Simulation summary

Calculations on Mo3WO12 [Cm] with LDA+U yield a calculated direct band gap of 1.364 eV.

With HSE, we obtain for Hf1 In2 [P4/mmm, No. 123] a V/N of 24 Å³/atom.

Calculations on Ir2AsPO8 [Imm2] with r2SCAN+rVV10 yield a largest atomic spin magnetic moment of 0.000 μ_B.

With r²SCAN, we obtain for Si7 Sn1 [Amm2, No. 38] a density of 3.005 g/cc, an average distance from each atom to its closest neighbor of 2.383 angstrom, a lattice parameter along the a axis of 3.942 angstrom, a b of 7.901 angstrom, a lattice parameter c of 11.19 angstrom and a mean bond length between the Sn site and its 4 nearest neighbours of 2.522 angstrom.

With vdW-DF-cx, we obtain for Ba1 Ni1 S4 Sr2 [C2/c, No. 15] (remark: not the ground state; doubtful: it includes the strain energy of another functional's geometry) a ΔEf of -1.8 eV atom⁻¹.

Calculations on Bi1 Sb1 Se1 Te2 [P2/m, No. 10] (+0.75% uniaxial strain along [010]) with rVV10 yield a lowest Γ-point phonon frequency excluding acoustic modes (imaginary reported as negative) of 39.13 cm^-1.

With AM05, we obtain for Au1 Pd1 Sn2 [P-3m1, No. 164] a near-Fermi-level density of states (DOS, window half-width ≈ 0.2 eV) of 0.357 states/eV per atom.

With GGA-PBEsol, we obtain for Ag2GaAlO4 [Pnnm] (remark: doubtful: two programs disagree under PBEsol) a direction-averaged hole mass mh (harmonic mean) of 2.365 m_e.

With r²SCAN, we obtain for Ca2 Cd1 O6 Te1 [R3, No. 146] a lattice parameter along the a axis of 5.672 angstrom, a lattice parameter c of 14.21 angstrom, a density of 5.236 g/cc and an average distance from each atom to its closest neighbor of 2.039 angstrom.

With HSE12s, we obtain for 4H-Ge (+3.6% biaxial strain in the (11-20) plane) a V/N of 24 Å³/atom. Measurements on unstrained Ge (Fd-3m) find a volume of 22.64 Å³/atom (298 K, diffraction).

Calculations on Al2 Pt1 Sr1 [R3m, No. 160] with GGA-PBEsol yield an electron-phonon resistivity at 300 K of 25 μΩ-cm.

With PET-OMAD-S (machine-learned potential), we obtain for As1 Ca1 Mg1 Sb1 Sr1 [Cmc21, No. 36] (remark: without LO-TO splitting) a top zone-centre optical mode of 269 cm^-1.